Computed values

Cu3CSe [Pmmm] (+1.5% uniaxial strain along [100], other dimensions held) was studied in DFT-PBE, where its calculated bandgap energy equals 0.00 eV. Within GW (G0W0 from PBE), cubic perovskite caesium lead bromide is found to have a calculated bandgap energy of 2.49 eV. Within HSEsol, Mn2SeTe [Cm] (+2% isotropic strain within the (010) plane) is found to have a calculated bandgap energy of 2.24 eV. Measurements on Mn2SeTe (alloy, P63mc) find a band gap of 2.7 eV (film, UV-visible optical transmission). FeRuTi2O6 [R3] (under uniaxial strain of -2.25% in the [11-20] direction) was studied in DFT-PBEsol, where its calculated bandgap energy equals 0.60 eV. Within GW (G0W0 from PBE), rutile-type zirconium(IV) oxide is found to have a calculated bandgap energy of 5.05 eV. Measurements on ZrO2 (P21/c) find a band gap of 5.5 eV. Within SCAN, Mo2WHfN4 [P2/m] (under 2 GPa pressure) is found to have a calculated bandgap energy of 0.00 eV. Within DFT-r2SCAN, Mn2Na2PAs [P4mm] (ferromagnetically ordered) is found to have a calculated bandgap energy of 0.00 eV. CdPbS2 [R3m] was studied in revPBE, where its calculated bandgap energy equals 1.24 eV.